Calculations on the (100) surface of Fe3CoGa [Cm] with DFT-r2SCAN yield a surface energy per unit area of 1.87 J m⁻². Calculations on antiperovskite Mg3AsN with DFT-r2SCAN yield a static ε_r of 30.5. Calculations on the (100) surface of Li2Mn4N3 [P21/c] with RPBE yield a ΔE_H (RPBE) of -0.01 eV. Calculations on AlSiCN [P3m1, trigonal] with r2SCANh yield a theoretical band gap E_g of 4.50 eV. Calculations on MnGaF5 [C2/c, monoclinic] with r2SCAN+rVV10 yield a density of 4.16 g/cc, an energy relative to the most stable decomposition products of 18 meV/atom and a cohesive energy (E_coh) of 4.47 eV/atom. In experiments on MnGaF5 (α, MnCrF5 type, Cmmm), the density is 4.09 g/cm³ (297 K). With DFT-r2SCAN, we obtain for Zr2Ti2C3 [C2/m] a density of 5.56 g/cc, an energy relative to the most stable decomposition products of 15 meV/atom, a cohesive energy (E_coh) of 7.15 eV/atom and a N(E_F) of 0.38 per eV per atom. Calculations on Sn3Bi2Sb6 [R-3m, rhombohedral] with DFT-HSE06 yield a theoretical band gap E_g of 0.00 eV. With DFT-HSE06, we obtain for Ag2MgGeO4 [I-4] a theoretical smallest direct gap of 2.21 eV, a density of 5.63 g/cc and an energy relative to the most stable decomposition products of 20 meV/atom. Calculations on ScWTc2 [Fm-3m, cubic] with DFT-r2SCAN yield a theoretical band gap E_g of 0.00 eV. With r2SCAN+rVV10, we obtain for CsCeCdTe3 [Cmcm, orthorhombic] a density of 5.48 g/cc, an energy relative to the most stable decomposition products of -30 meV/atom and a cohesive energy (E_coh) of 3.65 eV/atom. Calculations on Ac4Pt3Te [Amm2] with DFT-r2SCAN yield a total magnetic moment per atom of 0.00 μ_B/atom. Calculations on a (001)-oriented surface of ScIrAl5 [P4/mmm, tetragonal] with DFT-r2SCAN yield a surface energy per unit area of 1.46 J m⁻². With DFT-HSE06, we obtain for orthorhombic MgGeN2 [Pna21] a theoretical band gap E_g of 4.18 eV. In the lab, MgGeN2 (Pna21) shows a band gap of 4.28 eV (film, optical transmittance). With DFT-r2SCAN, we obtain for a (11-3)-oriented surface of Ca2GaSbO6 [P2_1/c, monoclinic] an E_vac − E_VBM of 6.38 eV. Calculations on a (201)-oriented surface of ThCu2Ge2 [C2/m, monoclinic] with DFT-r2SCAN yield a work function φ of 3.89 eV. With DFT-r2SCAN, we obtain for a (010)-oriented surface of Ca3Ga2O6 [P2_1/c, monoclinic] a surface energy per unit area of 0.69 J m⁻². With DFT-PBEsol, we obtain for Hf2MoTl [P4/mmm, tetragonal] a theoretical band gap E_g of 0.00 eV. With r2SCAN+rVV10, against HSE06's band edges, we obtain for interstitial Cl in dehydroxylated pyrophyllite (Al2Si4O11) [P-1] a position of the defect's donor level below E_CBM of 5.31 eV, an acceptor ionization energy of 1.69 eV and a depth of the defect's deepest level from the nearer band edge of 1.69 eV. Calculations on strontium orthoplumbate [Pbam, orthorhombic] with r2SCAN+rVV10 yield a density of 6.84 g/cc, an energy relative to the most stable decomposition products of -39 meV/atom and a cohesive energy (E_coh) of 4.96 eV/atom. With DFT-r2SCAN, we obtain for Zr2NbC2 [C2/m] an elongation ratio of the Wulff shape of 1.08, an equilibrium crystal shape (ECS) flatness of 1.06, a Wulff area fraction of the main facet family of 27 %, an average surface energy of the equilibrium crystal shape of 2.06 J m⁻², a 5 nm particle formation energy of -0.493 eV/atom and an equilibrium crystal shape (ECS) sphericity Ψ of 0.88. Calculations on a (101)-oriented surface of iron monoaluminide [P4/mmm, tetragonal] with RPBE yield a ΔE_H (RPBE) of -0.39 eV, an adsorption energy of OH calculated with the RPBE functional of -0.41 eV and a H adsorption energy minus OH adsorption energy (RPBE) of 0.01 eV. Calculations on Tl2PbMo2O8 [R-3m] with r2SCAN+rVV10 yield a total magnetic moment per atom of 0.00 μ_B/atom. With DFT-r2SCAN, we obtain for YIrGa3 [Pm-3m] a formation enthalpy of -0.74 eV/atom. Calculations on Ba2Y3S6 [C2/m] with r2SCAN+rVV10 yield a total magnetic moment per atom of 0.00 μ_B/atom.